Simulation summary

hexagonal lanthanum oxysulfide [P-3m1, #164] was studied in DFT-PBEsol, where its volume equals 19 Å3/atom. In the lab, it shows a volume of 19.70 Å³/atom (diffraction).

Within DFT-PBE, Cs2RbBiF6 [Fm-3m] is found to have a volume of 25 Å3/atom. In experiments on it, the volume is 22.96 Å³/atom (diffraction).

hexagonal tantalum diboride was studied in DFT-PBEsol, where its volume equals 9 Å3/atom. Experiment gives TaB2 (P6/mmm) a volume of 8.81 Å³/atom (diffraction).

Within DFT-r2SCAN, delta-InNi is found to have a volume of 15 Å3/atom.

Sn3PbS4 [R-3m, #166] was studied in DFT-r2SCAN, where its volume equals 25 Å3/atom.

Within DFT-PBEsol, Pb2LuAsO6 [P4/mmm, #123] (pressurized to 5 GPa) is found to have a volume of 13 Å3/atom.

LiMgP [P4/nmm] was studied in PBE+D3(BJ), where its volume equals 15 Å3/atom.

Ba2PCl [R-3m] (+1.5% uniaxial strain along [1-100]) was studied in DFT-PBE, where its volume equals 37 Å3/atom. Experimentally, unstrained Ba2PCl (R-3m) has a volume of 35.15 Å³/atom (diffraction).

Co4Ru2MoW [Amm2, #38] was studied in PET-OMat-S (machine-learned potential), where its volume equals 12 Å3/atom.

Within PET-OMAD-S (machine-learned potential), V5B2Si [I4/mcm] (+2% uniaxial strain along [110]) is found to have a volume of 11 Å3/atom. In experiments on unstrained V5B2Si (I4/mcm), the volume is 11.38 Å³/atom (diffraction).

Within DFT-PBEsol, Si2CGe [P3m1, #156] (ε_biax = +2% in the (0001) plane) is found to have a volume of 16 Å3/atom.

Ni3Pd2Co3 [Pm, #6] (ε_biax = -2% in the (001) plane) was studied in DFT-PBE, where its volume equals 12 Å3/atom.

Within DFT-r2SCAN, TaHfSi2 [P4/mmm, #123] is found to have a volume of 18 Å3/atom.

Within PET-OMat-S (machine-learned potential), rubidium auride [Pm-3m, #221] is found to have a volume of 37 Å3/atom. When RbAu (Pm-3m) is measured, the volume is 34.41 Å³/atom (293 K, diffraction).

Within PET-OMat-S (machine-learned potential), GePdNi2Si4 [Pm, #6] is found to have a volume of 15 Å3/atom.

Within PET-OMAD-S (machine-learned potential), Sn3HfSe8 [I-42m, #121] (ε_biax = -0.75% in the (001) plane) is found to have a volume of 25 Å3/atom.

Within PET-OMAD-S (machine-learned potential), rock-salt titanium nitride (ε_biax = +1% in the (110) plane) is found to have a volume of 9 Å3/atom. As measured, unstrained TiN (Fm-3m) has a volume of 9.49 Å³/atom (diffraction).

Within DFT-PBEsol, hexagonal diplatinum silicide (pressurized to 5 GPa) is found to have a volume of 14 Å3/atom. In the lab, Pt2Si (I4/mmm) at ambient pressure shows a volume of 15.49 Å³/atom (diffraction).

B2 AuLu [Pm-3m, #221] was studied in DFT-PBE, where its volume equals 22 Å3/atom. Experiment gives AuLu (Pm-3m) a volume of 21.35 Å³/atom (diffraction).

Within rigid-ion Morse (force field), SrTiO3 [Imma] (remark: doubtful) is found to have a volume of 12 Å3/atom. As measured, SrTiO3 (Pm-3m) has a volume of 11.85 Å³/atom (diffraction).

Within DFT-PBE, Pb2Mo [P6_422, #181] (-2.25% uniaxial deformation along [1-100]) is found to have a volume of 22 Å3/atom.

lithium iodide [Fm-3m, #225] was studied in DFT-PBEsol, where its volume equals 26 Å3/atom. In experiments on it, the volume is 27.00 Å³/atom (diffraction).

MoWS3Se [P3m1, #156] (pressurized to 2 GPa) was studied in MACE-MPA-0+D3(BJ) (machine-learned potential), where its volume equals 18 Å3/atom.

CrNbN2 [P3m1, #156] was studied in PET-OMat-S (machine-learned potential), where its volume equals 12 Å3/atom.

Within rev-vdW-DF2, H2CoO2 [P-3m1] (+0.8% biaxial strain in the (0001) plane) is found to have a volume of 8 Å3/atom.

Within DFT-PBE, WC-type niobium nitride (ε_biax = -2.4% in the (10-10) plane) is found to have a volume of 11 Å3/atom. Measurements on unstrained NbN (P-6m2) find a volume of 10.44 Å³/atom (diffraction).

NbTaLi2O6 [C2, #5] was studied in DFT-r2SCAN, where its volume equals 12 Å3/atom.

Al3In2NP4 [R3m, #160] (pressurized to 2 GPa) was studied in GFN1-xTB (tight binding), where its volume equals 21 Å3/atom.

silicon carbide [I2_12_12_1, #24] was studied in DFT-PBEsol, where its volume equals 11 Å3/atom. When SiC (R3m) is measured, the volume is 10.35 Å³/atom (diffraction).

Within PET-MAD-S 1.6 (machine-learned potential), ZnSiPBi [R3m, #160] is found to have a volume of 24 Å3/atom.

zinc oxide [P6_3mc, #186] was studied in DFT-PBEsol, where its volume equals 12 Å3/atom.

Within DFT-PBE, SrNaP [P-62m, #189] (ε_biax = +1% in the (0001) plane) is found to have a volume of 26 Å3/atom.